Simulation summary

Within r2SCAN, a (100) slab of Nb14 S5 in Pnma, No. 62 is found to have a r²SCAN adsorption energy of H of -1.13 eV. A (10-1) slab of Sb5 Sc6 Se1 in C2/m, No. 12 was studied in the study of adsorption in BEEF-vdW (on RPBE's structures), where its BEEF-vdW ensemble spread of the O* binding energy equals 0.34 eV. Within r²SCAN+rVV10, zirconium diphosphide (ZrP2) in Pnma, No. 62 is found to have a modulus of elasticity in shear of 86 GPa and a Young's modulus E of 213 GPa. Within the study of a defect (r²SCAN+rVV10, against HSE06's band edges), a Zn_i center in As2 Se1 Te2 in R-3m, No. 166 is found to have a mid-gap defect formation energy in the most favourable chemical-potential limit of 1.67 eV and an energy to form the interstitial from its elemental reservoir at a mid-gap Fermi level of 0.25 eV. A (001) slab of Ti1 V2 in I4/mmm, No. 139 was studied in BEEF-vdW, on RPBE's structures, where its E_ads of CO (BEEF-vdW) equals -3.38 eV. Within HSE06, as a correction to r²SCAN+rVV10, the (010) surface of CaPrCrO4 in Cmc21 (remark: 4f levels left out) is found to have an ionization energy I from DFT-HSE06 of 4.11 eV and an EA (HSE06) of -0.02 eV. Cu2 La3 Pd3 in Cmcm, No. 63 was studied in r2SCAN, where its ΔH_f equals -0.61 eV per atom. A (100) slab of Rb2 Te3 Zr1 in P21/c, No. 14 was studied in r²SCAN+rVV10, where its surface energy σ equals 0.27 J m⁻². Within PET-MAD, on structures that it relaxed and DFT didn't, a (201) slab of Cu2 Er2 Mg1 in P4/mbm, No. 127 (remark: on (201), with the saddle 0.71 eV below the gas) is found to have an activation energy for dissociative chemisorption of H2O(g) (ML potential energies and geometries) of 0.00 eV. Ca2 O8 Ti3 in C2/m, No. 12 was studied in r²SCAN, averaged at 300 K, over all directions, where its ⟨m_h*⟩ equals 2.41 m_0. Al1 Hf2 Zr1 in P63/mmc, No. 194 was studied in r2SCAN, where its ΔH_f equals -0.07 eV per atom. Within HSE06, C32 Ni7 O32 Pb1 in P1, No. 1 is found to have a calculated minimum vertical gap between the valence and conduction bands of 1.37 eV. Within r2SCAN, Pt3 Ta1 in P63/mmc, No. 194 is found to have a ΔH_f of -0.74 eV per atom. Ta2Rh5Ge in P4/mmm was studied in r²SCAN, from the Fermi surface, where its average unscreened plasma frequency equals 4.44 eV. Within PBEsol, Fe2 Ir3 in R-3m, No. 166 (partner: Cu(111)) is found to have a W_ad on Cu(111) (PBEsol) of 3.68 J m⁻². Within r2SCAN, Cu2 O5 S2 Sc2 Sr3 in I4/mmm, No. 139 is found to have a calculated density of 4.83 g/cm^3, a decomposition energy (negative if stable) of 46 meV per atom and a cohesive energy per atom of 5.61 eV per atom. N11 Si6 Sm3 in P4bm, No. 100 was studied in r2SCAN, where its calculated density equals 5.29 g/cm^3 and its decomposition energy (negative if stable) equals -51 meV per atom. Within r2SCAN, F1 Mn1 Sb1 Sr1 in P4/nmm, No. 129 (elements: Mn and Sr) is found to have a lowest E_f(Mn_Sr + Sr_Mn) of 5.26 eV. Within r2SCAN, chalcopyrite zinc tin phosphide is found to have a r2SCAN-calculated ε_inf of 10.53. Experimentally, it has an electronic permittivity of 8.08 (chalcopyrite, 300 K). A V_Cu^{0} center in As1 Cu1 Se1 in Pbcn, No. 60 (μ_Cu at the Cu-rich limit) was studied in r2SCAN, where its formation enthalpy equals -0.11 eV. A (010) slab of Be1 Ge2 N4 Zn1 in Pc, No. 7 was studied in r2SCAN (remark: on (010), next to Ge and N), where its r2SCAN dissociative adsorption energy of H2 (adjacent fragments) equals -2.29 eV. Within r2SCAN, vigezzite (calcium metaniobate) is found to have a mean atomic volume of 12.4 Å³/atom. Experimentally, CaNb2O6 (Pbcn) has a volume of 12.41 Å³/atom (diffraction). Within r2SCAN, Mo1 Ta7 in Cmmm, No. 65 is found to have a net spin moment of 0.00 μB per atom. Within the study of a defect (r²SCAN, against HSE06's band edges, with one trapped carrier's self-interaction removed), a Cd_i center in sillenite Bi12GeO20 is found to have a mid-gap defect formation energy in the most favourable chemical-potential limit of 2.00 eV and an energy to form the interstitial from its elemental reservoir at a mid-gap Fermi level of 1.65 eV.